Computed values

1. HfNb2Mo [P4/mmm, No. 123], under +1.5% shear between [001] and [100]: GGA-PBEsol lowest zone-centre optic mode frequency (negative when imaginary) 103.7 cm^-1
2. Cu5In [C2/m, No. 12]: GGA-PBEsol density of states within about 0.2 eV of the Fermi energy 0.314 states/eV per atom
3. CdZn3Se2STe [Cm, No. 8]: HSE06 lowest zone-centre optic mode frequency (negative when imaginary) 56.50 cm^-1
4. AlB2-type ZrB2, (10-10) biaxial strain, ε = +0.5%: MACE-MPA-0 (machine-learned potential) lowest zone-centre optic mode frequency (negative when imaginary) 399.5 cm^-1
5. Li2SiSe3 [Imm2], on the lattice of Li2GeSe3: SevenNet-0 (machine-learned potential) lowest zone-centre optic mode frequency (negative when imaginary) 58.09 cm^-1
6. sudovikovite (PtSe2): SCAN+rVV10 V/N 21.4 Å³ per atom; vs measured: volume = 20.18 Å³/atom (diffraction)
7. K2PtCl4 [P4/mmm]: HSE06@PBE calculated minimum direct band gap 3.344 eV
8. MgAl [P4/mmm, No. 123]: LDA V/N 18.7 Å³ per atom
9. GeTe2 [P41212, No. 92]: r²SCAN+rVV10 calculated minimum direct band gap 0.823 eV
10. SrNbNO2 [I4cm, No. 108], ε_[110] = -1%, uniaxial: r²SCAN0 calculated minimum direct band gap 4.063 eV, E(ε) − E(0) 1.096 meV per atom, uniaxial normal stress (compression negative) -2.629 GPa; vs measured: unstrained SrNbNO2 (alloy, I4/mcm): band gap = 1.9 eV (optical absorption edge)
11. Mn6GaSn2Si3 [Cmmm, No. 65], under 8 GPa: GGA-PBEsol (remark: without LO-TO splitting) ω_max(Γ) 388 cm^-1
12. ordered Ca5Mg0.5Cd0.5 [I4/mmm, No. 139]: GGA-PBEsol V/N 36.6 Å³ per atom